Simulation summary

With DFT-PBEsol, we obtain for rocksalt indium monoantimonide (Fm-3m, No. 225) (+1% uniaxial strain along [111], other dimensions held) a mean distance to the nearest neighbour of 3.029 Å, a shortest distance from In to its first shell of neighbours of 3.029 Å and a longest distance from In to its first shell of neighbours of 3.029 Å.
With DFT-PBEsol, we obtain for cubic CsRe2O6 (Fd-3m, No. 227) a density of states within about 0.4 eV of the Fermi level of 0.611 states/eV per atom, a spin polarisation near the Fermi level of 2.04 % and a largest spin moment on one atom of 0.738 μB.
With PBE+U, we obtain for monoclinic Sr2MnGaF9 (P21, No. 4) a lattice constant a of 5.975 Å, a lattice constant b of 7.548 Å, a lattice constant c of 8.575 Å and a β of the conventional cell of 94.20 °.
With rigid-ion Morse (force field), we obtain for rhombohedral Sn3SiO8 (R-3, No. 148) a bulk modulus of 248 GPa.
Calculations on Zn2SiO4 (I-42d) (+1.5% biaxial strain in the (001) plane, other dimensions held) with mBJ (remark: doubtful) yield a hole mass (harmonic mean over directions) of 3.550 m_e.
Calculations on alpha-nickel sulphide (P63/mmc, No. 194) (+1% uniaxial strain along [1-100]) with DFT-PBEsol yield a volume of 12.8 Å³ per atom. As measured, unstrained NiS (P63/mmc) has a volume of 13.71 Å³/atom (300 K, diffraction).
Calculations on hexagonal Lu3Mn3Ga2Si (P-6, No. 174) (-3% biaxial strain in the (0001) plane) with DFT-PBEsol yield a volume of 16.7 Å³ per atom. In experiments on unstrained Lu3Mn3Ga2Si (P-62m), the volume is 18.78 Å³/atom (diffraction).
Calculations on trigonal ScYGaN3 (P3m1, No. 156) with DFT-PBEsol yield a mean electron effective mass of 0.35 electron masses.
With DFT-r2SCAN, we obtain for trigonal Mo2SSe2Te (P3m1, No. 156) (remark: doubtful: it includes the strain energy of another functional's geometry) a formation energy of -0.64 eV per atom.
Calculations on tetragonal Zr3HfO8 (I-42m, No. 121) with DFT-PBE (remark: doubtful) yield a mean distance from the Hf site to its 4 nearest neighbours of 2.063 Å.
With DFT-r2SCAN, we obtain for SiGe (Pm) a calculated smallest direct gap of 0.731 eV.
With DFT-PBEsol, we obtain for orthorhombic TiPdSi2 (Pmmm, No. 47) (remark: without LO-TO splitting) a highest zone-center phonon frequency of 358 cm⁻¹.
With DFT-PBE, we obtain for orthorhombic Ru3PtPdNi (Pmm2, No. 25) (+1% biaxial strain in the (001) plane) a density of states within about 0.2 eV of the Fermi level of 1.547 states/eV per atom, an energy relative to the unstrained cell of 3.254 meV/atom and a mean in-plane stress, positive in tension of 3.849 GPa.
Calculations on a sheet of W2Se3S (+4.8% biaxial strain in its plane) with DFT-PBEsol yield a hole mass (harmonic mean over directions) of 1.376 m_e.
Calculations on zinc-blende GaSb (F-43m) with PET-OMat-S (machine-learned potential) yield a shear modulus (Hill average) of 30.08 GPa, a Young's modulus (Hill average) of 74.00 GPa, an elastic constant C11 of 74.12 GPa, an elastic constant C12 of 31.41 GPa, an elastic constant C44 of 37.85 GPa and a Poisson's ratio (Hill average) of 0.230. Measurements on it find a shear modulus of 34 GPa (polycrystal, 298 K), a Young's modulus of 85 GPa (polycrystal, 298 K), a C11 of 88.39 GPa (single crystal, 298 K), a C12 of 40.3 GPa (cubic), a C44 of 43.3 GPa (single crystal, 298 K, adiabatic) and a Poisson's ratio of 0.3 (sphalerite).
With EAM (force field), we obtain for orthorhombic Fe2Pt3Ni3 (Cmmm, No. 65) (at 10 GPa) a volume of 11.6 Å³ per atom.